PBEsol+D3(BJ) gives zinc-blende AlP (F-43m) (+0.8% biaxial strain in the (001) plane) a lowest zone-centre optic mode frequency (negative when imaginary) of 440.7 cm-1.

LDA gives orthorhombic perovskite BaTiO3 (+1.2% biaxial strain in the (001) plane) a mean atomic volume of 12.5 A^3/atom. In experiments on unstrained BaTiO3 (Amm2), the volume is 12.87 Å³/atom (diffraction).

optB88-vdW gives cubic Sn3Bi2 (#224) (remark: doubtful) a density of electronic states g(E) within roughly 0.2 eV on either side of the Fermi level of 0.356 states/eV per atom.

PBE predicts that YAlSi2O7 (C2/m) has a lowest zone-centre optic mode frequency (negative when imaginary) of 54.64 cm-1.

PBE predicts that rhombohedral Rb3AuO2 (#167) has a lattice parameter a of 8.344 Å, a c lattice constant of 15.71 Å, a density of 5.106 g/cm³ and a mean nearest-neighbour distance of 2.459 Å.

PBEsol gives monoclinic In3AlO6 (#8) a mean atomic volume of 12.2 A^3/atom.

r2SCAN gives monoclinic In2Al3NAs4 (#8) (remark: doubtful: the gap is so narrow that the bands may be inverted) an electron effective mass of 0.08 m0.

PBEsol gives pyrite-type CdS2 (+2% uniaxial strain along [111]) a lattice parameter a of 6.301 Å, a density of 4.689 g/cm³, a mean nearest-neighbour distance of 2.278 Å, a shortest Cd nearest-neighbour distance of 2.676 Å, a distance from cadmium to the furthest atom in its first coordination sphere of 2.693 Å and a mean ε_trans of -0.648 %. Experimentally, unstrained CdS2 (pyrite, Pa-3) has a = 6.303 Å.

rSCAN predicts that RhCo (P3m1) (-1.2% biaxial strain in the (0001) plane) has a density of electronic states g(E) within roughly 0.2 eV on either side of the Fermi level of 1.171 states/eV per atom, a mean magnitude of the group velocity on the Fermi surface of 3.193 10⁵ m/s, a spin polarization near the Fermi level of -16.98 % and a largest on-site spin moment of 1.973 μB.

PBEsol gives Nb3Au (Pm-3n) (-1% uniaxial strain along [111]) a calculated bandgap energy of 0.00 eV. Experiment gives unstrained Nb3Au (Pm-3n) a band gap of 0 eV (a metal, no gap).

PBEsol predicts that a two-dimensional structure of In3Al2GaSe4Te2 has a calculated smallest direct gap of 1.480 eV.

PBE predicts that H-LaBO3 (+1% uniaxial strain along [001]) has a mean atomic volume of 13.2 A^3/atom. In the lab, unstrained LaBO3 (P21/m) shows a volume of 12.86 Å³/atom (diffraction).

PBEsol predicts that orthorhombic GeSi2O6 (#21) has a lattice parameter a of 5.143 Å, a unit cell dimension b of 9.049 Å, a c lattice constant of 5.669 Å, a density of 2.830 g/cm³, a mean nearest-neighbour distance of 1.630 Å and a shortest Ge nearest-neighbour distance of 1.731 Å.

r2SCAN gives MoCoSi4 (R-3m) (at 10 GPa) a mean atomic volume of 13.4 A^3/atom.

LAK gives tetragonal Ba2CuWSe6 (#87) (remark: doubtful: it includes the strain energy of another functional's geometry) an E_form of -0.90 eV per atom.

GFN1-xTB (tight binding) gives orthorhombic ZrTi3O8 (#21) (+2.4% biaxial strain in the (010) plane, other dimensions held) (remark: doubtful) a hole effective mass mh* harmonically averaged over directions of 3.478 m0.